| formula | space group | system | functional | remark | result | lab value |
|---|---|---|---|---|---|---|
| NaFeAs | P4/nmm | (100) surface, 9.8 Å film | PBE | doubtful | WF 3.40 eV | NaFeAs (P4/nmm): work function 2.45 eV (on the (001) face, by laser photoemission, on a cleaved crystal) |
| ordered GaTe$_{0.25}$Se$_{0.75}$ | Cm, No. 8 | two-dimensional structure, thickness 1 layer | PBE+D3(BJ) | - | formation energy from the elements -0.43 eV per atom | - |
| YCoO3 | R-3c | (11-20) surface, 5.3 Å film | PBE | - | conduction band minimum below the vacuum level 4.53 eV | - |
| CoNi$_6$(100) surface | C2/m, No. 12 | 5.0 Å thick film | PBEsol | - | magnetic moment 0.83 μB/atom | - |
| Cd$_3$SSe$_2$ | P$\bar{3}$m1, No. 164 | neutral S monovacancy (V$_{\mathrm{S}}$), cell size N$_{atoms}$ = 24 | PBE | - | DOS near E$_F$ (about ±0.4 eV) 0.143 states/eV per atom | - |
| BiSi$_2$TaO$_8$(100) surface | I$\bar{4}$m2, No. 119 | 10.3 Å thick film | LDA | - | valence band maximum below the vacuum level 6.95 eV | - |
| PtCuAl | Ima2, No. 46 | - | PBE | - | cell volume per atom 14.2 Å3/atom | - |
| Ga$_2$CS(11$\bar{2}$0) surface | R3m, No. 160 | 8.8 Å thick film | PBE+D3(BJ) | - | valence band maximum below the vacuum level 5.02 eV | - |